Benchmark for YAg2 (I4/mmm)

Lattice constant c
- calculated, revTPSS: 9.212 Å
- calculated, PBE: 9.263 Å
- calculated, HSE06: 9.264 Å
- calculated, RPBE: 9.378 Å
- calculated, rVV10: 9.309 Å
- calculated, PBE0: 9.242 Å
- calculated, BEEF-vdW: 9.378 Å
- calculated, revPBE+D3: 9.142 Å
- calculated, r2SCAN: 9.228 Å
- calculated, LDA: 8.996 Å
- calculated, MS2: 9.221 Å
- calculated, r2SCAN0: 9.203 Å
- calculated, PBEsol: 9.114 Å
- calculated, rev-vdW-DF2: 9.174 Å
- lab: 9.201 Å (MoSi2 type)

Formation energy
- calculated, HSE06+D3: -0.345 eV/atom
- calculated, RPA, on the r2SCAN structure: -0.32 eV/atom
- calculated, HSE06: -0.328 eV/atom
- calculated, r2SCAN: -0.315 eV/atom
- calculated, PBEsol: -0.353 eV/atom
- calculated, PBE+D3: -0.337 eV/atom
- calculated, PET-OMat-S (machine-learned potential): -0.348 eV/atom
- calculated, revPBE+D3: -0.31 eV/atom
- calculated, PET-OMATPES (a learned potential that was trained on r2SCAN), at its own relaxed structure and not DFT's: -0.33 eV/atom
- calculated, BEEF-vdW, with its ensemble's spread: -0.32 eV/atom
- calculated, LDA: -0.372 eV/atom
- calculated, r2SCAN+rVV10: -0.311 eV/atom
- calculated, PBE: -0.344 eV/atom
- calculated, PBE0: -0.332 eV/atom
- lab: -79.8 kJ/mol, or -0.2757 eV/atom (formation enthalpy, high-temperature direct synthesis calorimetry)

Lattice constant a
- calculated, PBE0: 3.736 Å
- calculated, r2SCAN0: 3.721 Å
- calculated, revTPSS: 3.671 Å
- calculated, PBE: 3.749 Å
- calculated, r2SCAN+rVV10: 3.691 Å
- calculated, HSE06: 3.735 Å
- calculated, r2SCAN: 3.715 Å
- calculated, vdW-DF2: 3.878 Å
- calculated, B3LYP: 3.813 Å
- calculated, BLYP: 3.848 Å
- calculated, RPBE: 3.799 Å
- calculated, PBEsol: 3.672 Å
- calculated, LDA: 3.63 Å
- calculated, r2SCAN+D4: 3.698 Å
- lab: 3.701 Å (MoSi2 type)